First-principles data

Crystal, Symmetry, Case, Functional, Remark, Result, experiment
ε-Ag3Sn, Pmmn, -, PW91, -, N(E) within ~0.2 eV of EF 0.290 states/eV per atom, -
monoclinic In3Ga3AsSb5, Cm, -, PBE, -, ρ_calc 5.350 g/cm3; avg. NN distance rNN 2.676 Å; lattice constant a 14.87 Å; unit-cell edge length b 4.488 Å; unit-cell parameter c 12.72 Å; cell angle beta (conventional cell) 115.2 degrees, -
orthorhombic Ba2SrTi3O9, Cmmm, -2% isotropic strain within the (001) plane, MACE-MPA-0 (machine-learned potential), -, E_strained − E_unstrained 11.02 meV per atom; average of the two in-plane principal stresses (tension taken as positive) -7.159 GPa, -
MnP-type PtSi, -, -, rVV10, -, atomic volume 16 Å^3/atom, volume 14.79 Å³/atom (diffraction)
antiperovskite Sc3BPb, -, -, PBE, -, N(E) within ~0.2 eV of EF 0.272 states/eV per atom, -
orthorhombic InGaSe2, Pmn21, -, PBEsol0, -, calculated E_gap 1.9 eV, -
trigonal SnSi2Ge3, P3m1, uniaxially strained by -1.5% along [1-100], r2SCAN, -, calculated E_gap 0.2 eV, -
orthorhombic MgZnO2, Cmmm, +0.8% isotropic strain within the (001) plane, PBE+D3, -, E_strained − E_unstrained 0.580 meV per atom; average of the two in-plane principal stresses (tension taken as positive) 0.888 GPa, -
trigonal Mo4S2Se3Te3, P3m1, -, rVV10, -, lowest optical-branch frequency at the BZ center (negative for an imaginary mode) 15.67 cm⁻¹, -
white tin (Sn), -, -, revPBE+D3(BJ), -, atomic volume 27 Å^3/atom, volume 27.05 Å³/atom (diffraction)
tetragonal HgCd2SeTe2, I-4m2, -, WC, -, compression modulus 51 GPa, -
monoclinic SnSi3O8, C2, uniaxially strained by +0.5% along [001], LDA, -, calculated smallest direct gap 3.486 eV, -
trigonal GeSi2C2Sn, P3m1, uniaxially strained by +1.6% along [11-20], SevenNet-0 (machine-learned potential), -, E_strained − E_unstrained 1.614 meV per atom; tension-positive uniaxial stress 2.102 GPa, -
ZrPtS2Se2, -, free-standing 2D crystal, revPBE, -, reciprocal of the direction-averaged inverse hole effective mass 0.362 m₀, -
hexagonal Ge3Si3N8, P-6, "(0001) in-plane biaxial strain of +3.6%, no out-of-plane cell relaxation", PBE, -, electron effective mass m* 0.32 m₀, -
RuP2, Pnnm, on the lattice of RuAs2, r2SCAN, -, avg. NN distance rNN 2.415 Å; ⟨d⟩ from the P site to its 4 NNs 2.458 Å, -
orthorhombic NiCuGe2, Pnnm, -, RPBE, -, N(E) within ~0.2 eV of EF 0.420 states/eV per atom, -
tetragonal La2ScAlO6, I4/m, -, PBE, -, electron effective mass m* 0.68 m₀, -
tetragonal Hg2SeTe, P-4m2, constrained to the Cd2SeTe lattice, rev-vdW-DF2, without LO-TO splitting, highest phonon wavenumber at q = 0 (without LO–TO splitting) 152 cm⁻¹, -
tetragonal HfO2, -, +2.25% isotropic strain within the (001) plane, PBE, without LO-TO splitting, highest phonon wavenumber at q = 0 (without LO–TO splitting) 619 cm⁻¹, "unstrained HfO2 (monoclinic, P21/c): highest zone-centre phonon 774 cm⁻¹ (highest Raman-active mode, Raman spectroscopy)"
Na3As-type Rb3Sb, -, -, PBEsol, -, atomic volume 48 Å^3/atom, -
monoclinic Ag2MnV2F14, C2/m, -, PBE+U, -, total magnetic moment per atom 0.4 Bohr magnetons per atom, -
Ca2SO, P4/mmm, -, r2SCAN, -, atomic volume 19 Å^3/atom, -
cubic C, Fd-3m, +1% isotropic strain within the (001) plane, PBE, -, ρ_calc 3.436 g/cm3; avg. NN distance rNN 1.556 Å; min. C–1NN distance 1.556 Å; largest C–ligand distance in the first coordination shell 1.556 Å; strain along the (001) plane normal -0.238 %, "unstrained C (diamond, Fd-3m): density 3.5 g/cm³ (CVD)"
monoclinic InAl2AsSb2, Cm, -, PBE, -, formation energy from the elements -0.2 eV/atom, -
SnS2, -, "free-standing 2D crystal, biaxial strain ε∥ = +0.75%", PW91, without LO-TO splitting, highest phonon wavenumber at q = 0 (without LO–TO splitting) 342 cm⁻¹, -
rhombohedral Zn2STe, R3m, uniaxially strained by +1.5% along [0001], r2SCAN, -, lowest optical-branch frequency at the BZ center (negative for an imaginary mode) 56.38 cm⁻¹, -
tetragonal PbSn4Te5, I4/mmm, -, PBE, -, atomic volume 34 Å^3/atom, -
Mn3Co3Sn2, P-4m2, -0.8% biaxial strain in the (001) plane, PBE, -, calculated E_gap 0.0 eV, -
VIr2O6, P42/mnm, -, PBE+U, -, formation energy from the elements -1.7 eV/atom, -
triclinic LuAgV4O12, P-1, -, PBEsol, doubtful, electron effective mass m* 2.59 m₀, -
GaS, -, "free-standing 2D crystal, uniaxial strain of +0.8% in the sheet plane, transverse to the shortest primitive vector", PET-OMat-S (machine-learned potential), -, lowest optical-branch frequency at the BZ center (negative for an imaginary mode) 68.26 cm⁻¹, -